* 24H-CdI2 [P3m1], sheet, 3 layers: r2SCAN+D3(BJ) computed direct gap E_g,dir 2.941 eV [lab value: CdI2 (P63mc): smallest direct gap 3.8 eV (at an unstated temperature, by optical reflectivity, on a single crystal)]
* (010)-oriented Ni2GeSi surface [P21/m], 6.7 Å thick film: LDA average DOS within approximately ±0.2 eV of the Fermi level 0.394 states/eV per atom
* ThAl4C4 [I4/m], neutral C vacancy, 27 atoms per supercell: r2SCAN+SOC average DOS within approximately ±0.4 eV of the Fermi level 0.138 states/eV per atom
* W2MoSi6 [C2/m], (100) surface, 11.7 Å film: r²SCAN computed E_gap 0.00 eV
* BaSrNb2O6 [Fm-3m], neutral O interstitial, 30-atom cell, chemical potentials of the pure elements: PBE (remark: doubtful: it includes the strain energy of another functional's geometry) ΔE_f -1.32 eV
* (001)-oriented W5Mo2 surface [C2/m], 5.3 Å thick film: PBE surface energy 3.39 J m-2
* BiSb3Se4Te2 [Pm], 2D form, 1-layer-thick film: PBE+D3(BJ) E_vac − E_CBM 4.64 eV
* FeNi2O4 [I41/amd]: PBE (remark: doubtful) a 5.735 Å, cell length c 8.110 Å
* CsCdBr3 [P63/mmc], (10-10) surface, 20.5 Å film: HSE06@PBE E_vac − E_CBM 2.58 eV
* rutile MoO2 [P42/mnm], (100) surface, 11.7 Å film: LDA magnetization M 0.34 Bohr magnetons per atom
* Al2Cu [Immm], B dopant on an Al site, sublattice concentration 1/18: PBEsol substitution energy 1.26 eV
* Na3VO4 (trisodium orthovanadate) [I-42m], (100) surface, 12.5 Å thick film: PBEsol E_vac − E_CBM 2.91 eV
* Lu2Si2O7 [C2/m], (110) surface, 5.3 Å film: HSE06 VBM depth below vacuum 7.61 eV
* HfZr2TiSe8 [P2/m], 2D form, thickness of 2 layers: rev-vdW-DF2 E_vac − E_CBM 5.54 eV
* cubic Laves phase HfV2: PBE (remark: doubtful) average DOS within approximately ±0.4 eV of the Fermi level 1.929 states/eV per atom
* Cd5HgS6 [Cm], neutral Cd vacancy (site 3 of 5), 24-atom cell, chemical potentials of the pure elements: PET-OMat-S+D3(BJ) (machine-learned potential) ΔE_f 3.95 eV
* (001)-oriented B1 yttrium(III) nitride surface, 14.6 Å thick film: LDA (remark: doubtful: the gap is so narrow that the bands may be crossed or inverted) computed E_gap 0.14 eV [lab value: bulk YN (Fm-3m): band gap 1.5 eV]
* (11-20)-oriented Ga3NAs2 surface [P3m1], 5.6 Å thick film: PBEsol+D3(BJ) computed E_gap 0.63 eV
* InTe (indium(II) telluride), 2D form: r²SCAN E_vac − E_CBM 3.82 eV
* TaTi3Si4 [Pmmm], Nb dopant on a Ta site, sublattice concentration 1/4: PBE a 3.602 Å, b 4.399 Å, cell length c 7.566 Å, average bond length at the dopant site (12 nearest neighbors) 2.796 Å, relative change in volume per atom 0.002 %
* 3R-moly disulfide, 2D form, thickness of 5 layers: PBE+D3(BJ) m_e* 0.74 m₀
* HfS2 (hafnium(IV) sulfide) [I-42d], (110) surface, 7.8 Å thick film: PBEsol (remark: doubtful: it includes the strain energy of another functional's geometry) surface energy -0.12 J m-2
* (100)-oriented In2Ga3Sb5 surface [Imm2], 6.7 Å thick film: WC VBM depth below vacuum 4.59 eV
* rutile vanadium(IV) oxide: PBE average DOS within approximately ±0.2 eV of the Fermi level 0.513 states/eV per atom, spin polarization near the Fermi level 96.65 %, largest on-site spin moment 1.051 Bohr magnetons